DFT results

monoclinic zinc pyroarsenate (C2/m) (at 15 GPa) was studied in DFT-HSE06, where its calculated VBM–CBM gap equals 4.74 eV.
Within rev-vdW-DF2, monoclinic YAuS₂ (C2/m) (cell parameters taken from YAuSe₂) is found to have a calculated VBM–CBM gap of 1.52 eV.
Within DFT-HSE06, Na5HBr3F (Cm) is found to have a calculated VBM–CBM gap of 4.81 eV.
Within DFT-r2SCAN, rhombohedral Hg₅Se₄Te (R3m) (cell parameters taken from Cd₅Se₄Te) is found to have a calculated VBM–CBM gap of 0.00 eV.
Within DFT-r2SCAN, cubic VMo₃ (Fm3̄m) (cell parameters taken from VCr₃) is found to have a calculated VBM–CBM gap of 0.00 eV.
Within DFT-HSE06, tetragonal Au₂Cu₃ (I4/mmm) is found to have a calculated VBM–CBM gap of 0.00 eV.
Within DFT-HSE06, rhombohedral LaYSiSe (R3m) is found to have a calculated VBM–CBM gap of 0.00 eV.
Within r2SCAN+D3(BJ), BiSBr (P21/m) (-1.6% biaxial strain in the (100) plane) is found to have a calculated VBM–CBM gap of 1.75 eV. Experiment gives unstrained BiSBr (Pnma) a band gap of 1.95 eV (experimental value quoted from Springer Materials).
Within GLLB-SC, hexagonal KIF₂ (P6₃/mmc) ((101̄0)-plane biaxial strain: -3%) is found to have a calculated VBM–CBM gap of 3.55 eV.
Within DFT-r2SCAN, tetragonal Ca₂CuZnO₄ (P4/mmm) is found to have a calculated VBM–CBM gap of 0.00 eV.
1T-VS2 (P-3m1) (+2.4% uniaxial strain along [11-20], other dimensions held) was studied in PBEsol+DMFT, where its calculated VBM–CBM gap equals 0.00 eV.
orthorhombic Al₅As₄Sb (Imm2) was studied in HISS, where its calculated VBM–CBM gap equals 1.76 eV.
hexagonal Ti₄InC₂As (P6̄m2) was studied in r2SCAN+D3(BJ)-ATM, where its calculated VBM–CBM gap equals 0.00 eV.
Within DFT (LDA), monoclinic Al₂GaB₂P₅ (Cm) (uniaxial strain ε = +4.5% along [010]) is found to have a calculated VBM–CBM gap of 0.54 eV.
Within r2SCAN-L, In2Al4N3P3 (P3m1) is found to have a calculated VBM–CBM gap of 0.00 eV.
monoclinic Ti₄CuAgAl₆ (C2/m) was studied in DFT-PBEsol, where its calculated VBM–CBM gap equals 0.00 eV.